Computed values

| crystal | space group | theory | remark | result | experimental value |
|---|---|---|---|---|---|
| AgZn7 | Fm-3m | PBEsol, Reuss's bound at 300 K | - | PBEsol Reuss bulk modulus K_R at 300 K 82 GPa | - |
| L12 LuPt3 | Pm-3m | r2SCAN, for the best-conducting or the mean polarisation | above a zero of ε1 at 0.91 eV that is too damped to count | energy of the first plasmon for the polarisation of highest conductivity or averaged over polarisations 13.75 eV | - |
| YInSn₂ | P4/mmm | r²SCAN | - | electrical resistivity of a square nanowire 8 nm wide at 300 K (r2SCAN) 29.6 uOhm cm | - |
| NdBiO4 | C2/c | r²SCAN | - | volumetric mass density 8.10 g/cm^3; formation energy ΔE_cp relative to the most competing phases 10 meV/atom | - |
| TlMoO3 | Pm-3m | r2SCAN, from the optical spectrum | - | Drude plasma energy ħω_p 4.88 eV | - |
| Li₂NiO₂ | P3̄m1 | r²SCAN | - | average volume per atom 8.3 A^3/atom | Li2NiO2 (Immm): volume 9.39 Å³/atom (diffraction) |
| BaCd₂P₂ | P3̄m1 | r2SCAN+rVV10 | - | ΔH_f -0.75 eV atom⁻¹ | - |
| CuVO₂F₂ | Cmcm | r2SCAN+rVV10 | - | average volume per atom 10.6 A^3/atom | - |
| rocksalt LaTe | Fm3̄m | PBEsol | - | electron-phonon resistivity at 300 K 23.5 uOhm cm | resistivity 50 μΩ cm (NaCl type) |
| TaOsAl | P4/nmm | r²SCAN | - | volumetric mass density 14.47 g/cm^3; formation energy ΔE_cp relative to the most competing phases 22 meV/atom; crystal binding energy relative to isolated atoms 7.08 eV atom⁻¹; density of states at the Fermi level 0.31 per eV per atom | - |
| CaMg₂SbN | P4/mmm | LAK | - | total magnetic moment per atom 0.00 μB/atom | - |
| cubic vacancy-ordered double perovskite Rb₂TeI₆ | - | r2SCAN+rVV10 | - | theoretical E_P at the smallest direct gap 5.12 eV; theoretical absorption onset relative to the band gap 0.39 eV | - |